Calculated properties

With r2SCAN+D4, we obtain for NbPt3 [P21/m] an atomic volume of 15.5 Å³/atom. As measured, NbPt3 (P21/m) has a volume of 15.35 Å³/atom (diffraction). With MACE-MPA-0 (a learned potential that was trained on PBE), at its own relaxed structure and not DFT's, we obtain for phenakite-type Li$_{2}$BeF$_{4}$ an E$_{form}$ of -3.11 eV atom⁻¹. Experiment gives it a formation enthalpy of -2272.7 kJ/mol (hexagonal, 298 K). With HSE06, we obtain for Si (structure relaxed at the r²SCAN level) a computed band gap of 1.14 eV. When it is measured, the band gap is 1.1 eV (crystalline). With LAK, we obtain for zinc-blende AlP an incompressibility of 90 GPa. Measurements on it find a bulk modulus of 95 GPa. With PBE+U, we obtain for double perovskite Ba$_{2}$NiWO$_{6}$ (remark: in its own antiferromagnetic order) a magnetic moment per atom of 0.00 μB/atom. Calculations on Cl1 Nb1 O8 Pb2 Se2 [P2$_{1}$, No. 4] with revPBE (remark: it relaxed far from the starting structure) yield a computed band gap of 2.50 eV. Measurements on Cl1 Nb1 O8 Pb2 Se2 (monoclinic) find a band gap of 3.67 eV. Calculations on pyrophanite (MnTiO3) [R-3] with vdW-DF-cx (remark: without LO-TO splitting) yield a top zone-centre optical mode of 632 cm⁻¹. In the lab, it shows a highest zone-centre phonon of 684 cm⁻¹ (ilmenite, ceramic, 300 K, Raman spectroscopy). Calculations on D022 TaPd3 [I4/mmm] with PBEsol yield an E$_{form}$ of -0.53 eV atom⁻¹. Experiment gives TaPd3 (I4/mmm) a formation enthalpy of -144.4 kJ/mol, or -0.3742 eV/atom (direct synthesis calorimetry at 1473 K). Calculations on Zr2Ga [I4/mcm] with revPBE yield an atomic volume of 20.8 Å³/atom. Measurements on it find a volume of 20.39 Å³/atom (diffraction). Calculations on pyrite CoS$_{2}$ with BLYP yield a Co spin moment of 0.95 Bohr magnetons. Experimentally, it has an ordered moment of 0.9 μB (pyrite, for Co, 2 K). Calculations on In2 Li2 S6 Si1 [Cc, No. 9] with HSEsol yield a computed band gap of 3.23 eV. Experiment gives it a band gap of 3.61 eV. With AM05, we obtain for HoIr [Pm-3m] a lattice constant a of 3.357 Å. When it is measured, a = 3.383 Å (CsCl type). With r2SCANh, we obtain for orthorhombic Fe$_{7}$C$_{3}$ [Pnma, No. 62] a lattice constant a of 4.481 Å, a unit-cell parameter b of 6.910 Å and a c lattice constant of 11.978 Å. Measurements on it find a = 4.537, b = 6.892, c = 11.913 Å (diffraction, on the paper's own axes). Calculations on orthorhombic FeSi$_{2}$ with OFR2 yield a lattice constant a of 9.818 Å, a unit-cell parameter b of 7.707 Å and a c lattice constant of 7.757 Å. Experiment gives it a = 9.877, b = 7.8, c = 7.832 Å (300 K, neutron powder diffraction, on the paper's own axes). Calculations on NaCl-type YbP with PBEsol yield an atomic volume of 21.0 Å³/atom. Experimentally, it has a volume of 21.39 Å³/atom (diffraction). Calculations on orthorhombic YFeO$_{3}$ with PBE yield an atomic volume of 11.4 Å³/atom. Experimentally, YFeO3 (Pnma) has a volume of 11.19 Å³/atom (diffraction). With RPBE, we obtain for Mn1 P1 S3 [C2/m, No. 12] (remark: it relaxed far from the starting structure) an atomic volume of 27.1 Å³/atom. Calculations on pyrochlore AgSbO$_{3}$ with r2SCAN0 yield a computed band gap of 3.45 eV. Experiment gives it a band gap of 2.3 eV (powder, spectroscopic ellipsometry). Calculations on Ni1 O4 S1 [Cmcm, No. 63] with HSE06+D3 (remark: D3 may have made this false) yield an E$_{form}$ of -1.53 eV atom⁻¹. Experiment gives it a formation enthalpy of -872.9 kJ/mol (298.15 K). With HSE06, we obtain for sillenite Bi$_{12}$GeO$_{20}$ a computed lowest direct bandgap of 4.03 eV. Calculations on cubic BaTiO3 [Pm-3m] with PBE yield a lattice constant a of 4.019 Å. Experimentally, it has a = 3.98 Å (E2_1 (perovskite type)). With HSE06, we obtain for B1 Fe1 O4 Pb1 [Pnma, No. 62] an incompressibility of 67 GPa. With revPBE, we obtain for Cl4 O1 W1 [I4, No. 79] an E$_{form}$ of -1.20 eV atom⁻¹. In experiments on it, the formation enthalpy is -671.1 kJ/mol, or -1.159 eV/atom (298.15 K). Calculations on Hf1 In1 Pd2 [Fm$\bar{3}$m, No. 225] with B3LYP yield a lattice constant a of 6.644 Å. Measurements on Hf1 In1 Pd2 (Fm-3m) find a = 6.53 Å (polycrystal, powder XRD). Calculations on pyrochlore La2Hf2O7 [Fd-3m] with r2SCAN+rVV10 (remark: without LO-TO splitting) yield a top zone-centre optical mode of 762 cm⁻¹. Experiment gives it a highest zone-centre phonon of 755 cm⁻¹ (pyrochlore, powder, highest Raman-active mode, F2g, Raman spectroscopy). Calculations on Ba2 Cu1 O6 Te1 [C2/m, No. 12] with optB86b-vdW yield a lattice constant a of 10.301 Å, a unit-cell parameter b of 5.721 Å, a c lattice constant of 10.202 Å and an interaxial angle β of 107.58 °. Calculations on monoclinic Bi$_{3}$FeMo$_{2}$O$_{12}$ with HSE06+D3 (remark: D3 may have made this false) yield a Fe spin moment of 3.87 Bohr magnetons. Calculations on MgCu2-type LuAl$_{2}$ with optB86b-vdW yield an atomic volume of 19.1 Å³/atom. Calculations on orthorhombic InVO$_{4}$ with r2SCAN0 yield a computed lowest direct bandgap of 6.01 eV. Calculations on L12 ScAl3 [Pm-3m] with vdW-DF3-opt2 yield a shear modulus (isotropic average) of 71.2 GPa, a polycrystalline elastic modulus E of 169 GPa, an orientation-averaged Poisson's ratio of 0.184, a second-order elastic constant C$_{11}$ of 185 GPa, a second-order elastic constant C$_{12}$ of 40.9 GPa and a second-order elastic constant C$_{13}$ of 40.9 GPa. Measurements on it find a shear modulus of 68.4 GPa (polycrystal, ultrasonic pulse echo), a Young's modulus of 166 GPa (295 K) and a Poisson's ratio of 0.22 (L1_2, 298 K). With LDA, we obtain for monazite CePO$_{4}$ a shear modulus (isotropic average) of 56.6 GPa, a polycrystalline elastic modulus E of 148 GPa, an orientation-averaged Poisson's ratio of 0.308, a second-order elastic constant C$_{11}$ of 277 GPa, a second-order elastic constant C$_{12}$ of 77.8 GPa and a second-order elastic constant C$_{13}$ of 74.1 GPa. In experiments on it, the shear modulus is 58 GPa (polycrystal) and the Young's modulus is 150 GPa (polycrystal). With optB86b-vdW, we obtain for Ga3 Rh1 [P4$_{2}$/mnm, No. 136] a lattice constant a of 6.513 Å and a c lattice constant of 6.628 Å. When it is measured, a = 6.481, c = 6.527 Å (powder XRD).